First-principles data

HSE06 hybrid DFT gives As4Ga4InSb (space group Cm, #8) (remark: doubtful: it includes the strain energy of another functional's geometry) a ΔHf of -0.38 eV atom⁻¹.
DFT (PBEsol) predicts that CaSe2Sn (space group P4/mmm, #123) (remark: doubtful: the cell and its end members may not have kept one structure) has an energy of mixing ΔE_mix (reference states: SnSe and CaSe, both in space group Fm-3m) of 17.91 meV/atom.
Experiment gives unstrained HgO (Pnma) a volume of 16.07 Å³/atom (diffraction). rVV10 gives montroydite (HgO) (space group Pnma) (+1% biaxial strain in the (001) plane) an atomic volume of 17.2 Å^3/atom.
r2SCAN meta-GGA gives GeSi4Sn3 (space group R3m, #160) (under biaxial strain of -1% in the (0001) plane) a D(E) averaged from about 0.2 eV below to about 0.2 eV above EF of 0.174 states/eV per atom, a strain energy of 2.048 meV/atom and an avg. in-plane stress (+ = tension) of -1.365 GPa.
HSE12s predicts that Si3C (space group P-3m1) has a D(E) averaged from about 0.2 eV below to about 0.2 eV above EF of 0.127 states/eV per atom.
HISS+SOC gives MgSb2O6 (magnesium antimonate) (space group C2/m, #12) a CBM effective mass of 0.36 mₑ.
DFT (PBEsol) predicts that In2Ga2S2TeSe (space group Pm) (remark: doubtful) has a total (electronic + ionic) dielectric constant of 18.9.
r2SCAN meta-GGA predicts that AgAs2Se2Tl3 (space group P-4m2, #115) has a lowest ω_opt(Γ) (< 0 if imaginary) of 23.14 cm^-1.
Experiment gives unstrained BeO (P63mc) a band gap of 10.6 eV. GLLB-SC gives BeO (beryllium oxide) (space group P42/mnm, #136) (uniaxial [110] strain of -1%) a theoretical bandgap of 11.04 eV.
HSE06 hybrid DFT gives FeSi-type AlPt (under biaxial strain of -1.6% in the (111) plane) (remark: without LO-TO splitting) a maximum zone-center phonon frequency (no LO-TO splitting) of 363 cm^-1.
HISS gives Zr2TiSnS6Se2 (space group Cm) (remark: doubtful: it includes the strain energy of another functional's geometry) an energy of mixing ΔE_mix (reference states: ZrTiS3Se and ZrSnS3Se, both in space group P3m1) of 23.18 meV/atom.
optB88-vdW predicts that Mn3Nb2Ti (space group P4/mmm, #123) (remark: doubtful: it includes the strain energy of another functional's geometry) has a ΔHf of -0.23 eV atom⁻¹.
DFT (PBEsol) predicts that AlNaTe2 (space group P-3m1, #164) has a Debye temperature derived from elastic moduli of 234.2 K.
r2SCAN meta-GGA gives Mo9Ta2Ti (space group Immm, #71) a mean interatomic distance between titanium and its 8 nearest neighbouring atoms of 2.740 Å.
HSE12s+SOC predicts that C2FHf3 (space group P-3m1, #164) has an atomic volume of 13.3 Å^3/atom.
DFT (PBEsol) gives KNaLiSb (space group R3m) a lowest ω_opt(Γ) (< 0 if imaginary) of 81.80 cm^-1, a κl,avg (300 K) of 1.901 W/mK, a lattice thermal conductivity perpendicular to the c axis at 300 K of 2.371 W/mK, a κL,c(300 K) of 0.961 W/mK and an isotopically pure lattice thermal conductivity κ_pure at 300 K, averaged over x, y and z of 1.911 W/mK.
DFT (PBEsol) gives AlMn4Tl (space group Cmmm, #65) a ΔHf of 0.17 eV atom⁻¹.
DFT (PBEsol) gives MgNb2Ni3 (space group P4/mmm, #123) a ΔHf of -0.16 eV atom⁻¹.
DFT (PBEsol) predicts that YCd2SbO6 (space group R3) has a bulk modulus B0 of 155 GPa.
r2SCAN meta-GGA gives SrAgCu2 (space group R-3m) a (ρλ)_ab of 11.75 10⁻¹⁶ Ω m² and a ρ0 × λ (∥ c) of 26.46 10⁻¹⁶ Ω m².
r2SCAN meta-GGA gives AlGa2Ir3 (space group P4/mmm, #123) (under biaxial strain of +1.5% in the (001) plane) a lattice parameter along the a axis of 3.059 Å, a cell parameter along the c axis of 8.918 Å, a D_calc of 14.78 g/cc, an avg. NN distance rNN of 2.622 Å, a minimum distance from Ir to its nearest neighbors of 2.616 Å and a distance from Ir to its farthest first-shell neighbor of 2.630 Å.
Experiment gives unstrained Li2O (Fm-3m) a volume of 8.23 Å³/atom (diffraction). r2SCAN meta-GGA predicts that Li2O (lithium oxide) (space group Pnma, #62) (under biaxial strain of -2.4% in the (001) plane) has an atomic volume of 7.3 Å^3/atom.
r2SCAN meta-GGA predicts that MgZrCu (space group P4/nmm) has a ΔHf of -0.11 eV atom⁻¹.
SCAN+rVV10 predicts that BiIr2SbZr2 (space group P-4m2, #115) has an atomic volume of 21.1 Å^3/atom.